Calculated properties

Q: What does DFT-PBEsol give for cubic Na3PSe4 (I-43m)?
A: The lattice constant a is 7.237 Å, the density is 3.644 g/cm³ and the mean distance to the nearest neighbour is 2.504 Å.
Measurements on Na3PSe4 (I-43m) find a = 7.309 Å (powder).

Task: estimate the PBE+D3(BJ) result for trigonal Mo₄S₄Se₃Te (P3m1).
Answer: volume 18.9 Å³ per atom

Task: estimate the DFT-PBEsol result for inverse perovskite Sc₃InN (-4.5% (001) biaxial strain).
Answer: volume 16.1 Å³ per atom
In experiments on unstrained Sc3InN (Pm-3m), the volume is 17.60 Å³/atom (diffraction).

Q: What does GW (G0W0@PBE) give for zinc-blende InP?
A: The theoretical smallest direct gap is 1.026 eV.
Measurements on it find a band gap of 1.34 eV (298 K).

Task: estimate the DFT (LDA) result for CuInSe2 (P3m1).
Answer: volume 23.4 Å³ per atom
Experiment gives CuInSe2 (I-42d) a volume of 24.29 Å³/atom (diffraction).

Task: estimate the MACE-MPA-0 (machine-learned potential) result for monoclinic YGa₂AlAs₄ (Pm).
Answer: lowest optical phonon at the zone centre (negative if imaginary) 14.15 cm⁻¹

Task: estimate the DFT-PBEsol result for monoclinic SiO₂ (C2/c) (-3% [010] uniaxial strain).
Answer: mean electron effective mass 0.53 electron masses
In the lab, SiO2 (amorphous) shows an electron mass of 0.5 m_e (film, tunnelling effective mass, thermally grown thin oxide, Fowler-Nordheim tunnelling).

Q: What does GLLB-SC give for 2H-SnS2 (P-3m1) (-0.8% biaxial strain in the (0001) plane)?
A: The theoretical band gap is 2.42 eV.
In experiments on SnS2 (P-3m1), the band gap is 2.1 eV (n-type).